First-principles data

compound  symmetry  case  functional  remark  volume [Å³ per atom]  experiment
SrPb2Bi  P4/mmm  -1.6% equibiaxial strain in (110)  HSE06  -  31  -
TaFeIr2  I-4m2  -  r²SCAN  not the ground state  15  -
PbMg4SeTe4  I4/mmm  pressurized to 4 GPa  r²SCAN  -  25  -
Li2CdPbO4  I-42m  -  HSE06  -  13  -
Ba3CdTa2O9  P-3m1  -  r²SCAN  -  15  -
Ba2MgCu  R3m  -  HSE06  -  43  -
LaAgMgCd4  P4/mmm  -  HSE12s  -  26  -
Ag6P2O6SeS  R3  -  LDA  -  16  -
YNi2GeSb  Fmm2  -  r²SCAN  -  18  -
SrYZn2Ga2  P-3m1  -  r²SCAN  -  22  -
TaMn3Ge2C2  P3m1  -  r²SCAN  -  12  -
chalcostibite CuSbS2  Pnma  -  optB88-vdW  -  22  volume 20.69 Å³/atom (diffraction)
PtAl4Ga  P4/mmm  -  HSE12s  -  18  -
Zr2Au3  P4/nmm  -  r²SCAN  -  19  -
InGaO3 II  -  -1.5% uniaxial strain parallel to [11-20]  r2SCAN+D4  -  11  unstrained InGaO3 (P63/mmc): volume 11.42 Å³/atom (diffraction)
Pb4CdSTe4  R-3m  -  r²SCAN  -  32  -
Al4NP2As  Pmm2  +1% uniaxial strain parallel to [001]  GFN1-xTB (tight binding)  -  19  -
Hg2Cu3S3Te2  R3m  -  r²SCAN  -  23  -
3R delafossite YCuO2  -  -  MACE-MPA-0+D3(BJ) (machine-learned potential)  -  16  -
Mg2ScWS5O  P1  -  PBEsol  -  18  -
TiRuGe  P-6m2  -  PBEsol  -  15  -
FrOsF6  R-3m  +2% biaxial strain in the (10-10) plane  HSE06  -  21  -
ScZrN2  P4/mmm  -  optB88-vdW  -  12  -
Pd9AgAu2  P-3m1  -  PBEsol  -  15  -
LaZrCu2Sb2  P-3m1  -  r²SCAN  -  22  -
Ba3RaF8  Pm-3m  -  r2SCAN-L  -  20  -
ZnAgCl3  P-31m  -  r²SCAN  -  22  -
SrMn2As2  I4/mmm  at 0.5 GPa  HSE06  -  22  -
ScOBr  C2/m  -  vdW-DF2  -  21  ScOBr (Pmmn): volume 20.36 Å³/atom (293 K, diffraction)
RbKLi2Se2  P4mm  +1.5% equibiaxial strain in (110)  PBEsol  -  25  -
LiRuBr4  I-4  -  SCAN+rVV10  -  30  -
18R-ZnS  -  -  Stillinger-Weber (force field)  -  20  ZnS (8-layer polytype, P63mc): volume 19.71 Å³/atom (diffraction)